{"formula": "Ti2ZrAl5", "sg": "I4/mmm, no. 139", "xc": "r²SCAN", "cell volume per atom [Å3/atom]": 16.6}
{"formula": "BaNiIn", "sg": "P63/mmc, no. 194", "xc": "r2SCAN+rVV10", "cell volume per atom [Å3/atom]": 28.2}
{"formula": "HfPt2Ga", "sg": "P63/mmc, no. 194", "xc": "r2SCAN+SOC", "cell volume per atom [Å3/atom]": 16.9}
{"formula": "CdFe2SiP", "sg": "I4mm", "xc": "HISS", "cell volume per atom [Å3/atom]": 13.0}
{"formula": "Zr2STe2Se", "sg": "Cm, no. 8", "xc": "r2SCAN+D3(BJ)", "cell volume per atom [Å3/atom]": 27.9}
{"formula": "KYTe2", "sg": "P-3m1, no. 164", "xc": "SG4", "cell volume per atom [Å3/atom]": 34.8}
{"formula": "CuPN2", "sg": "I-42d, no. 122", "case": "biaxially strained by -1.6% in the (110) plane", "xc": "PBEsol", "cell volume per atom [Å3/atom]": 9.3}
{"formula": "Ti3GaB", "sg": "Pm-3m, no. 221", "xc": "r²SCAN", "cell volume per atom [Å3/atom]": 15.2}
{"formula": "Si3GeC6", "sg": "Cm", "xc": "PBEsol", "cell volume per atom [Å3/atom]": 10.0}
{"formula": "MgAl2B6", "sg": "P6/mmm, no. 191", "xc": "PET-OMat-S (machine-learned potential)", "cell volume per atom [Å3/atom]": 8.8}
{"formula": "LaYO3", "sg": "P-3m1", "case": "2 + 2 superlattice", "xc": "PET-OMat-S (machine-learned potential)", "cell volume per atom [Å3/atom]": 15.2}
{"formula": "LaInS2", "sg": "Pmma", "xc": "r²SCAN", "cell volume per atom [Å3/atom]": 25.5}
{"formula": "BaCdF4", "sg": "Cmc21, no. 36", "xc": "PBEsol", "cell volume per atom [Å3/atom]": 17.0}
{"formula": "Mg3ZnTe4", "sg": "P-43m, no. 215", "xc": "PET-OMat-S+D3(BJ) (machine-learned potential)", "cell volume per atom [Å3/atom]": 31.8}
{"formula": "ZrNi2Si2", "sg": "I4/mmm", "case": "-2.25% biaxial strain in the (110) plane", "xc": "r2SCAN+rVV10", "cell volume per atom [Å3/atom]": 13.2, "measured": "unstrained ZrNi2Si2 (I4/mmm): volume = 13.61 Å³/atom (diffraction)"}
{"formula": "wurtzite GaN", "sg": "P63mc", "xc": "LDA", "cell volume per atom [Å3/atom]": 11.2, "measured": "volume = 11.52 Å³/atom (diffraction)"}
{"formula": "Pt3Cd", "sg": "Pm-3m", "xc": "HISS+SOC", "cell volume per atom [Å3/atom]": 15.8}
{"formula": "SnCo3Ge2", "sg": "P6/mmm, no. 191", "xc": "MS0", "cell volume per atom [Å3/atom]": 14.0}
{"formula": "HfAl2", "sg": "P6/mmm, no. 191", "xc": "PBEsol", "cell volume per atom [Å3/atom]": 17.3}
{"formula": "Nb4B2SnGe", "sg": "P-6m2, no. 187", "xc": "LDA", "cell volume per atom [Å3/atom]": 15.0}
{"formula": "Ba2CdC3N6", "sg": "C2/m, no. 12", "xc": "PBEsol", "cell volume per atom [Å3/atom]": 17.2}
{"formula": "Cs2PoI6", "sg": "I4/m", "case": "+4.5% biaxial strain in the (001) plane", "xc": "PET-MAD-S 1.6 (machine-learned potential)", "cell volume per atom [Å3/atom]": 49.3, "measured": "unstrained Cs2PoI6 (Fm-3m): volume = 45.52 Å³/atom (diffraction)"}
{"formula": "In2Ga2AlP5", "sg": "Imm2, no. 44", "xc": "GFN1-xTB (tight binding)", "cell volume per atom [Å3/atom]": 23.4}
{"formula": "Sc3ZnAl2", "sg": "P4/mmm, no. 123", "case": "biaxially strained by +1.5% in the (110) plane", "xc": "MACE-MPA-0 (machine-learned potential)", "cell volume per atom [Å3/atom]": 19.7}